First-principles data

When PbF2 (Fm-3m) is measured, the volume is 17.38 Å³/atom (diffraction). beta-PbF₂ was studied in PET-OMAD-S (machine-learned potential), where its atomic volume equals 17.1 Å³ per atom.
monoclinic ordered Sn₀.₅Si₀.₅ (Cm, No. 8) was studied in GFN1-xTB (tight binding), where its atomic volume equals 26.9 Å³ per atom.
ZnYPd2 (P4/mmm) was studied in HSE06, where its elastic stiffness constant C13 equals 81.74 GPa, its elastic stiffness constant C33 equals 181.6 GPa, its elastic stiffness constant C44 equals 32.13 GPa, its Voigt-Reuss-Hill Poisson ratio ν_VRH equals 0.346, its polycrystalline P-wave velocity equals 4.279 km s⁻¹ and its polycrystalline shear wave velocity equals 2.076 km s⁻¹.
Within revTPSS, orthorhombic ZrTiAu (Imma, No. 74) (using the ZrTiIr cell parameters) is found to have a DOS within ~0.2 eV of E_F of 1.330 states/eV per atom.
orthorhombic TiAuB (Cmcm, No. 63) (using the TiCuB cell parameters) was studied in PBEsol, where its frequency of the lowest Γ-point optical mode (negative values denote imaginary frequencies) equals 166.8 cm^-1.
trigonal Se (P3₁21, No. 152) ((101̄0) plane strained biaxially by -0.75%) was studied in vdW-DF2, where its frequency of the lowest Γ-point optical mode (negative values denote imaginary frequencies) equals 93.71 cm^-1.
tetragonal La₂MnO₄ (I4/mmm, No. 139) was studied in EV93, where its net spin moment equals 0.00 Bohr magnetons per atom.
Measurements on unstrained WAlO4 (C2/m) find a volume of 9.78 Å³/atom (diffraction). Within PET-OMat-S+D3(BJ) (machine-learned potential), monoclinic WAlO₄ (C2/m, No. 12) ((010) plane strained biaxially by -1%) (remark: doubtful) is found to have an atomic volume of 10.3 Å³ per atom.
orthorhombic TiCrRu₅Ir (Amm2, No. 38) was studied in revTPSS, where its DOS within ~0.4 eV of E_F equals 1.042 states/eV per atom.
Within B3LYP, monoclinic ordered Ta₀.₇₅Nb₀.₂₅As (C2, No. 5) is found to have an atomic volume of 17.9 Å³ per atom.
Measurements on unstrained CuInS2 (I-42d) find a highest zone-centre phonon of 328 cm⁻¹ (infrared spectroscopy). Within HSE06, CuAu-ordered CuInS₂ ((001) plane strained biaxially by -0.5%) (remark: without LO-TO splitting) is found to have an ω_max(Γ) of 310 cm^-1.
cubic MoGe (P2₁3, No. 198) was studied in BEEF-vdW, where its atomic volume equals 15.7 Å³ per atom.
orthorhombic NaInSeTe (I2₁2₁2₁, No. 24) was studied in SevenNet-0 (machine-learned potential) (remark: doubtful: it relaxed to a cell whose proportions differ from the given one's by over 8%), where its K_0 equals 22 GPa.
Within PBEsol, tetragonal TiRh₂Ge (I4/mmm, No. 139) (remark: doubtful: it relaxed to a cell whose proportions differ from the given one's by over 8%) is found to have a DOS within ~0.4 eV of E_F of 0.511 states/eV per atom and a maximum zone-centre phonon frequency ω_max of the modelled cell of 310.6 cm^-1.
trigonal ordered In₀.₂₅Al₀.₇₅P₀.₇₅As₀.₂₅ (P3m1, No. 156) was studied in r2SCAN+D3(BJ) (remark: without LO-TO splitting), where its ω_max(Γ) equals 463 cm^-1.
tetragonal Sc₂IrSn (P4/mmm, No. 123) was studied in r²SCAN, where its 300 K lattice-scattering resistivity in the basal plane equals 32.89 μΩ cm, its phonon-limited resistivity along the c axis at 300 K equals 24.64 μΩ cm, its λ_ep equals 0.386 and its electronic mean free path ℓ at 300 K equals 5.682 nm.